First-principles data

According to PET-MAD-S 1.6 (machine-learned potential), orthorhombic CuZnGaSb<sub>2</sub> (#47) has a bulk modulus B<sub>0</sub> of 62 GPa. At the optB88-vdW level, TaNb2N3 (Immm) shows an average DOS within approximately ±0.2 eV of the Fermi level of 0.468 states/eV per atom. According to r2SCAN, cubic Cs<sub>2</sub>NaFeF<sub>6</sub> (#225) (remark: doubtful: the cell isn't fully relaxed) has a mean atomic volume of 15.9 Å³/atom. When Cs2NaFeF6 (Fm-3m) is measured, the volume is 16.68 Å³/atom (diffraction). At the PBE level, orthorhombic HfWV<sub>2</sub>O<sub>8</sub> (#47) shows an average DOS within approximately ±0.4 eV of the Fermi level of 0.503 states/eV per atom, a spin polarization around the Fermi energy of 79.51 % and a maximum site-projected spin moment of 1.711 μB.